Computed values

crystal, symmetry, case, method, remark, ω_max(Γ) [cm^-1], expt.
Ca3GeO, "Pm-3m, cubic", keeping the Ca3PbO lattice, PET-MAD-S 1.6 (machine-learned potential), without LO-TO splitting, 285, -
NiAs-type niobium(II) sulfide, -, "(0001)-plane biaxial strain: +3%, cell clamped out of plane", DFT (PBEsol), without LO-TO splitting, 362, -
MoSi2-type Hf2Cu, "I4/mmm, tetragonal", "(001)-plane biaxial strain: +1.6%, cell clamped out of plane", DFT (PBEsol), without LO-TO splitting, 155, -
Ag4InBi, R3, -, PET-OMat-S (machine-learned potential), without LO-TO splitting, 204, -
TiNbAl6, "Cmmm, orthorhombic", "ε_[100] = -0.5%, uniaxial", DFT (PBE), without LO-TO splitting, 381, -
LiLu4GaS8, "F-43m, cubic", -, PET-OMat-S (machine-learned potential), without LO-TO splitting, 325, -
MgZnSnO4, Imma, -, SevenNet-l3i5 (machine-learned potential), without LO-TO splitting, 655, -
AlB2-type YB2, P6/mmm, -, r2SCAN meta-GGA, without LO-TO splitting, 614, -
BaO, P4/nmm, on the lattice of PbO, rev-vdW-DF2, without LO-TO splitting, 464, unstrained BaO (Fm-3m): highest zone-centre phonon = 146 cm⁻¹ (infrared TO mode)
TaWNb, P3m1, -, PET-OMat-S (machine-learned potential), without LO-TO splitting, 186, -
ZrGeSi2O8, "C2, monoclinic", -, SevenNet-0 (machine-learned potential), without LO-TO splitting, 1069, -
α-trigermanium tetranitride, -, (0001)-plane biaxial strain: +1%, DFT-LDA, without LO-TO splitting, 886, "unstrained Ge3N4 (Fd-3m): highest zone-centre phonon = 856 cm⁻¹ (powder, Raman spectroscopy)"
RuPtNi2Al8, "C2, monoclinic", -, PET-OMat-S (machine-learned potential), without LO-TO splitting, 383, -
LiMgSb, P4/nmm, -, PET-OMat-S (machine-learned potential), without LO-TO splitting, 350, -
MoNb5N6, "P-6m2, hexagonal", -, PET-OMat-S (machine-learned potential), without LO-TO splitting, 642, -
Bi2AlN3, "P-3m1, trigonal", pressure: 3 GPa, DFT (PBEsol), without LO-TO splitting, 487, -
yttrium orthotantalate (YTaO4), "P-4m2, tetragonal", -, MACE-MPA-0 (machine-learned potential), without LO-TO splitting, 655, "YTaO4 (C2/c): highest zone-centre phonon = 825 cm⁻¹ (powder, Raman at room temperature)"
W2PtNi, "Pmmm, orthorhombic", -, DFT (PBE), without LO-TO splitting, 215, -
Sc3AlN4, Pmmm, -, DFT-LDA, without LO-TO splitting, 699, -
Ge2P2Te, -, "two-dimensional (2D) nanosheet, +2.4% in-plane biaxial strain", MACE-MPA-0 (machine-learned potential), without LO-TO splitting, 302, -
carbon (C), -, "two-dimensional (2D) nanosheet, uniaxially strained in-plane by +1%, normal to a shortest lattice vector", DFT (PBE), "doubtful: the k-mesh, or the interpolation on it, may be too coarse; without LO-TO splitting", 1571, -
TaNb3C4, P-6m2, -, PET-OMAD-S (machine-learned potential), without LO-TO splitting, 660, -
wurtzite Si0.5Ge0.5, "P63mc, hexagonal", "uniaxial strain ∥ [1-100]: -2.25%, transverse dimensions constant", Tersoff (force field), without LO-TO splitting, 466, "Si0.5Ge0.5 (diamond-type random alloy, Fd-3m): highest zone-centre phonon = 490 cm⁻¹ (film, 300 K, Raman scattering)"
NiBrI, -, two-dimensional (2D) nanosheet, PET-OMat-S (machine-learned potential), without LO-TO splitting, 180, -
Zr2N2O, P21/m, -, PET-MAD-S 1.6 (machine-learned potential), without LO-TO splitting, 682, -
Fe2CoPd, "P4/mmm, tetragonal", (001)-plane biaxial strain: -1.5%, PET-OMat-S (machine-learned potential), without LO-TO splitting, 241, -
Bi2FeAlO6, "P4/mmm, tetragonal", -, PET-OMat-S (machine-learned potential), without LO-TO splitting, 716, -
ordered Hg0.5Zn0.5S, "P3m1, trigonal", -, rev-vdW-DF2, without LO-TO splitting, 314, -
tetragonal PbTiO3, P4mm, +1.6% biaxial strain in the (001) plane, DFT (PBEsol), without LO-TO splitting, 615, "unstrained PbTiO3 (tetragonal perovskite, P4mm): highest zone-centre phonon = 626.8 cm⁻¹ (ceramic, 300 K, unpolarised Raman)"
MgPbZr2O6, "Pmm2, orthorhombic", -, SevenNet-0 (machine-learned potential), without LO-TO splitting, 754, -
In2O2ClBr, "Pmm2, orthorhombic", -, SevenNet-0+D3(BJ) (machine-learned potential), without LO-TO splitting, 544, -
RuNi3Si8, "P4/mmm, tetragonal", -, GFN1-xTB (tight binding), without LO-TO splitting, 295, -